TPSS predicts that RuTi2NbN4 in #160 has a calculated energy gap of 0.00 eV.
HSE predicts that Nb6NiAu in #200 has a Poisson's ratio (Voigt–Reuss–Hill average) of 0.313, a longitudinal acoustic velocity (polycrystalline average) of 5.533 km s⁻¹, a transverse sound velocity vt of the polycrystalline aggregate of 2.885 km s⁻¹ and a Debye temperature (elastic) of 374.6 K.
GGA-PBEsol predicts that Mg2Y2O5 in #194 has a formation energy per atom of -3.09 eV per atom.
GGA-PBEsol predicts that Cu2O in #224 has a calculated smallest valence-to-conduction band gap at the same k-point of 0.560 eV. Experiment gives it a band gap of 2.2 eV (direct).
HSE12 gives LaCoNiGa5 in C2/m (remark: doubtful: it includes the strain energy of another functional's geometry) a total energy with respect to the Imm2-ordered phase of -4.370 meV atom⁻¹.
HSE06+D3 predicts that CBr4 in #121 (3 GPa) has an electron band mass of 0.93 mₑ.
GGA-PBEsol gives MgYRh2Ga2 in P-3m1 a V/N of 17.2 Å³/atom.
r2SCAN+D3(BJ) gives Cl in #64 (remark: doubtful) an average nearest-neighbor distance of 2.000 Å, a cell length a of 6.278 Å, a b lattice parameter of 4.061 Å and a closest interatomic contact involving chlorine of 2.000 Å. Experimentally, it has a = 6.145, b = 4.395, c = 8.154 Å (22 K, neutron powder profile refinement, on the paper's own axes).
r²SCAN gives Ba4PbO5 in #87 a formation energy per atom of -2.43 eV per atom.
v2-sregTM predicts that Co3Pt2Fe3 in #166 has a calculated energy gap of 0.00 eV.
r²SCAN predicts that GaAs in #63 has a V/N of 19.6 Å³/atom. Experimentally, GaAs (F-43m) has a volume of 22.59 Å³/atom (diffraction).
r²SCAN predicts that V6MnCo in #200 has an electronic density of states near the Fermi level (within about 0.2 eV) of 0.870 states/eV per atom.
HSE03 gives Na2Se5 in #12 a photon energy at which the absorption coefficient reaches 10 μm⁻¹ of 1.803 eV, an optical reflectivity at a wavelength of 589 nm of 38.96 %, an optical constant n at 589 nm of 4.141, an absorption index k at 589 nm of 0.841, an optical constant n at 193 nm of 1.432 and an absorption index k at 193 nm of 1.200.
GGA-PBEsol gives NaAlSi in #129 (-2% (001) biaxial strain) a lowest Γ-point phonon frequency excluding acoustic modes (imaginary reported as negative) of 110.5 cm-1.
HSE gives Pb2MnWO6 in #12 (all spins aligned parallel) a max. atomic spin moment ms of 4.549 Bohr magnetons.
rev-vdW-DF2 gives rhombohedral Bi2Se3 in R-3m (-1.5% uniaxial strain along [1-100]) an E_strained − E_unstrained of 1.220 meV atom⁻¹ and a stress along the uniaxial loading direction (positive for tension) of -0.878 GPa.
GGA-PBEsol gives TiCoCu in #107 (5 GPa) an electronic density of states near the Fermi level (within about 0.2 eV) of 0.763 states/eV per atom, an avg. Fermi velocity vF of 2.102 10⁵ m/s, a near-EF spin polarization of -6.12 % and a max. atomic spin moment ms of 0.368 Bohr magnetons.
DFT-LDA predicts that ordered BaHg2Si1.5Ge0.5O7 in #6 has an electron band mass of 0.39 mₑ.
vdW-DF-C09 gives HgVC4N4S4 in #82 a max. atomic spin moment ms of 1.254 Bohr magnetons.
v2-sregTM gives LiSmS2 in #227 (remark: doubtful: so small a gap may close between the k-points) a calculated energy gap of 0.08 eV.
GGA-PBEsol predicts that RuAg3Cu4 in P2/m has a calculated energy gap of 0.00 eV.
revM06 predicts that SnGa4Te7 in #7 has a calculated energy gap of 3.29 eV.
optB88-vdW predicts that V2Ir in #227 has an electronic density of states near the Fermi level (within about 0.2 eV) of 0.498 states/eV per atom.
GGA-PBEsol predicts that PdNi6 in #166 (same cell size and shape as FeNi6) has an electronic density of states near the Fermi level (within about 0.2 eV) of 1.580 states/eV per atom, a near-EF spin polarization of -76.86 % and a max. atomic spin moment ms of 0.643 Bohr magnetons.